Simulation summary

When Mg3La (space group I4/mmm) is calculated with DFT-r2SCAN, the phonon-limited resistivity at 300 K is 52.2 μΩ cm. We ran DFT-HSE06 on AgIn4 (space group C2/m) and found that its volume is 24.3 Å³ per atom. We ran DFT-r2SCAN on zircon-type yttrium orthovanadate (uniaxial [001] strain of +1.5%, laterally clamped) and found that its mean distance to the nearest neighbour is 1.814 Å, its shortest distance from V to its first shell of neighbours is 1.716 Å and its longest distance from V to its first shell of neighbours is 1.716 Å. When Al4N2PSb (space group Pm) (uniaxially strained by +0.5% along [001]) is calculated with DFT (LDA), the density of states within about 0.2 eV of the Fermi level is 0.115 states/eV per atom, the energy relative to the unstrained cell is 0.188 meV/atom and the uniaxial stress, positive in tension is 0.648 GPa. We ran r²SCAN+D3(BJ) on C6H4ClNO2 (space group P1) (P = 3 GPa) and found that its volume is 9.4 Å³ per atom. Measurements on C6H4ClNO2 (P1) at ambient pressure find a volume of 11.08 Å³/atom (90 K, diffraction). When ZrIrCuIn (space group F-43m) is calculated with PET-MAD-S 1.6 (machine-learned potential), the volume is 16.9 Å³ per atom. We ran DFT-HSE06 on TiIrCoAl (space group F-43m) and found that its elastic constant C44 is 143.4 GPa, its largest spin moment on one atom is 1.604 μB, its Poisson's ratio (Hill average) is 0.267, its longitudinal speed of sound in a polycrystal is 5.896 km/s, its transverse speed of sound in a polycrystal is 3.324 km/s and its elastic Debye temperature is 461.8 K. When PdZn7 (space group Fm-3m) is calculated with PET-OMAD-S (machine-learned potential), the formation energy is -0.20 eV per atom. We ran DFT (LDA) on Si3GeSn2 (space group I-4m2) (+2% (001) biaxial strain) and found that its volume is 24.9 Å³ per atom. We ran HISS on NiCu3 (space group P4/mmm) and found that its calculated band gap is 0.00 eV. Experimentally, Cu0.75Ni0.25 (alloy, Fm-3m) has a band gap of 0 eV (metallic, no gap). We ran DFT-r2SCAN on MgCd3HgS5 (space group R3m) (remark: without LO-TO splitting) and found that its highest zone-center phonon is 368 cm⁻¹. We ran SOGGA on TaTiAu8 (space group Cmmm) and found that its density of states within about 0.2 eV of the Fermi level is 0.522 states/eV per atom. We ran DFT-PBEsol on Ga3AlAs4 (space group Cm) and found that its calculated band gap is 0.17 eV. As measured, Ga0.75Al0.25As (alloy, F-43m) has a band gap of 1.81 eV (film, 300 K, direct, reflectivity). We ran r²SCAN+SOC on Ba2AgAu4Sb3 (space group P-4m2) and found that its volume is 25.9 Å³ per atom. When Na3CrH6 (space group R-3) is calculated with DFT-HSE06, the electron effective mass is 0.70 electron masses. When PdPt3Ag (space group C2/c) is calculated with DFT-r2SCAN (remark: without LO-TO splitting), the highest zone-center phonon is 206 cm⁻¹. When ordered AgI0.75Cl0.25 (space group Pm-3m) is calculated with DFT-r2SCAN, the density is 6.503 g/cm³, the mean distance to the nearest neighbour is 3.002 Å, the lattice constant a is 6.004 Å, the mean distance from Cl to its 6 nearest neighbours is 3.002 Å and the mean distance from I to its 6 nearest neighbours is 3.002 Å. When Cu3Au-type MnNi3 (uniaxial [110] strain of +2%, laterally clamped) is calculated with optB88-vdW, the magnetic moment is 1.20 μB per atom. In the lab, unstrained MnNi3 (Cu3Au(L1_2) type, ordered, Pm-3m) shows a saturation moment per atom of 1.1 μB (extrapolated to 0 K, highest reported value). When ZnAlAsS (space group R3m) (+3% (10-10) biaxial strain) is calculated with DFT (LDA) (remark: doubtful), the mean electronic relative permittivity is 8.044 and the long-wavelength refractive index (mean over directions) is 2.836. We ran SG4 on Sr4ZnIn (space group P4/mmm) and found that its volume is 37.5 Å³ per atom. When YPd2Ge2 (space group I4/mmm) is calculated with r²SCAN+rVV10, the calculated band gap is 0.00 eV. We ran DFT-r2SCAN on rubidium hexafluorobromate(V) (RbBrF6) (space group R-3m) (+3% biaxial (10-10) strain at constant perpendicular cell length) and found that its calculated smallest direct gap is 4.282 eV. When CuZn2AlS4 (space group I-4) is calculated with PET-OMAD-S (machine-learned potential), the shear modulus (Hill average) is 33.41 GPa, the Young's modulus (Hill average) is 88.13 GPa, the elastic constant C11 is 108.0 GPa, the elastic constant C12 is 68.24 GPa, the elastic constant C13 is 67.53 GPa and the elastic constant C33 is 107.6 GPa. When Ge2BiGaTe5 (space group Cm) is calculated with DFT-r2SCAN, the calculated smallest direct gap is 0.744 eV.